Calculated properties

| Crystal | Symmetry | System | Theory | Remark | Result | observed |
|---|---|---|---|---|---|---|
| orthorhombic TiWMoAl₉ | Fmm2, orthorhombic | Si_{Al} (next to 8 Al, 1 Mo, 1 Ti and 2 W), 1/27 substitution | rev-vdW-DF2 | - | N(E) within ~0.4 eV of EF 0.383 states/eV per atom | - |
| tetragonal Au₂Cu₂SnBi | I4mm, tetragonal | Ni_{Au} (next to 1 Au, 4 Bi, 4 Cu and 1 Sn), 1/10 substitution | LDA | - | N(E) within ~0.4 eV of EF 0.352 states/eV per atom | - |
| Mg6Sn5Bi | C2/m | neutral Sn interstitial, 24-atom cell | r2SCAN+rVV10 | - | N(E) within ~0.4 eV of EF 0.369 states/eV per atom | - |
| tetragonal Zr₂Ru₃In | P4/mmm, tetragonal | - | HISS | - | N(E) within ~0.4 eV of EF 0.277 states/eV per atom | - |
| hexagonal Pd₆Sn₂Te | P6̄2m, hexagonal | Pd_{Sn} (q = 0), 27 atoms per supercell | HSE | - | N(E) within ~0.4 eV of EF 0.251 states/eV per atom | - |
| tetragonal Ca₂PdZn₇ | P4̄m2, tetragonal | V_{Zn} (q = 0) (site 5 of 5), 30 atoms per supercell | AM05 | - | N(E) within ~0.4 eV of EF 0.397 states/eV per atom | - |
| hexagonal Ti₃Ni₁₃ | P6̄m2, hexagonal | - | optPBE-vdW | - | N(E) within ~0.4 eV of EF 1.105 states/eV per atom; spin polarisation of the electronic states near the Fermi level -13.80 %; max. atomic spin moment ms 0.393 Bohr magnetons | - |
| Ca2YPt9 | C2/m | Hf substituting for Ca, 1 in 6 | r2SCAN+D3(BJ) | - | N(E) within ~0.4 eV of EF 0.621 states/eV per atom | - |
| YPd8Ga4 | C2/m | neutral Pd interstitial, 26-atom cell | HSE | - | N(E) within ~0.4 eV of EF 0.294 states/eV per atom | - |
| cubic ordered Zr₃In₀.₅Al₀.₅ | Pm3̄, cubic | Mo_{Zr}, 1/24 substitution | r²SCAN | - | N(E) within ~0.4 eV of EF 1.074 states/eV per atom | - |
| trigonal FeCoNi₂ | P3̄m1, trigonal | Fe_{Co} (q = 0), 36 atoms per supercell | GGA-PBEsol | - | N(E) within ~0.4 eV of EF 1.086 states/eV per atom; spin polarisation of the electronic states near the Fermi level -49.99 %; total spin moment per cell 49.6 Bohr magnetons; max. atomic spin moment ms 2.643 Bohr magnetons | - |
| V2CrCo | P4/mmm | neutral Cr vacancy, 32-atom cell | r2SCAN+rVV10 | doubtful | N(E) within ~0.4 eV of EF 0.788 states/eV per atom; spin polarisation of the electronic states near the Fermi level 55.85 %; total spin moment per cell 9.074 Bohr magnetons; max. atomic spin moment ms 1.358 Bohr magnetons | - |
| trigonal ZrTi₂N₃ | P3̄m1, trigonal | - | HSE12 | - | N(E) within ~0.4 eV of EF 0.285 states/eV per atom | - |
| hexagonal Rh₂Al₅ | P6₃/mmc, hexagonal | - | OFR2 | - | N(E) within ~0.4 eV of EF 0.171 states/eV per atom | - |
| hexagonal Ti₂TaB₆ | P6/mmm, hexagonal | Ga_{B}, 1/18 substitution | BEEF-vdW | - | N(E) within ~0.4 eV of EF 0.241 states/eV per atom | - |
| orthorhombic Ag₂In | Pnma, orthorhombic | - | r²SCAN | - | N(E) within ~0.4 eV of EF 0.276 states/eV per atom | - |
| ZrVSe4 | P2/m | As substituting for Se (next to 1 V and 2 Zr), 25% As | MS-PBEl | - | N(E) within ~0.4 eV of EF 0.470 states/eV per atom; spin polarisation of the electronic states near the Fermi level 40.67 %; total spin moment per cell 0.640 Bohr magnetons; max. atomic spin moment ms 0.991 Bohr magnetons | - |
| tetragonal Zr₂Ti₂CrN₅ | I4mm, tetragonal | - | GGA-PBEsol | not the ground state | N(E) within ~0.4 eV of EF 0.383 states/eV per atom; spin polarisation of the electronic states near the Fermi level -2.72 %; max. atomic spin moment ms 2.161 Bohr magnetons | - |
| cubic VIr₃ | Pm3̄m, cubic | Ti_{V}, 1/8 substitution | r²SCAN | - | N(E) within ~0.4 eV of EF 0.547 states/eV per atom | - |
| tetragonal ordered MgIn₀.₅Ga₀.₅ | P4/mmm, tetragonal | Zn_{In}, 25% Zn-doped | AM05 | - | N(E) within ~0.4 eV of EF 0.347 states/eV per atom | - |
| Pd12CuSb3 | P4/mmm | neutral Sb-on-Pd antisite (site 4 of 5), 32-atom cell | r²SCAN | - | N(E) within ~0.4 eV of EF 0.453 states/eV per atom | - |
| orthorhombic YIrSn | Pnma, orthorhombic | Cu_{Ir}, 1/8 substitution | HSE | - | N(E) within ~0.4 eV of EF 0.442 states/eV per atom | - |
| TiRhAs | Pnma | Sc substituting for Ti, 1 in 8 | GGA-PBEsol | - | N(E) within ~0.4 eV of EF 0.507 states/eV per atom | - |
| monoclinic Au₂Ag₃ | C2/m, monoclinic | - | vdW-DF-C09 | doubtful: the k-mesh, or the interpolation on it, may be too coarse | N(E) within ~0.4 eV of EF 0.259 states/eV per atom | - |
| L12 Ni₃Ge | - | As_{Ge}, 12.5% As-doped | BEEF-vdW | doubtful: the average over energy may be far from the value at the Fermi level itself, and can even change the other way | N(E) within ~0.4 eV of EF 0.708 states/eV per atom | - |
| tetragonal ScCo₂Sn | P4/mmm, tetragonal | - | AM05 | - | N(E) within ~0.4 eV of EF 0.645 states/eV per atom; spin polarisation of the electronic states near the Fermi level 4.02 %; max. atomic spin moment ms 0.538 Bohr magnetons | ScCo2Sn (Fm-3m): ordered moment 0.55 μB (for Co, magnetization at 5 K) |
| tetragonal Ba₂GaAl₄Si₃ | P4̄m2, tetragonal | Ga_{Si} (q = 0) (4-fold site), 40 atoms per supercell | r2SCAN+SOC | doubtful | N(E) within ~0.4 eV of EF 0.295 states/eV per atom | - |
| monoclinic Ag₃Zn₄Al₂ | C2/m, monoclinic | V_{Ag} (q = 0) (next to 2 Ag, 3 Al and 7 Zn), 36 atoms per supercell | HSE | - | N(E) within ~0.4 eV of EF 0.265 states/eV per atom | - |
| rhombohedral Sc₄Ru₃Ga | R3̄m, rhombohedral | - | rev-vdW-DF2 | - | N(E) within ~0.4 eV of EF 0.486 states/eV per atom | - |
| Rh3Cu3S8 | R-3m | neutral Rh-on-Cu antisite (4-fold site), 28-atom cell | r2SCAN+D3(BJ)+SOC | - | N(E) within ~0.4 eV of EF 0.555 states/eV per atom | - |
| Ni2In3 | P-3m1 | W substituting for Ni, 1 in 12 | HSE | - | N(E) within ~0.4 eV of EF 0.309 states/eV per atom | - |
| SrLaAuIn | F-43m | Lu substituting for La, 1 in 8 | r2SCAN+SOC | - | N(E) within ~0.4 eV of EF 0.620 states/eV per atom | - |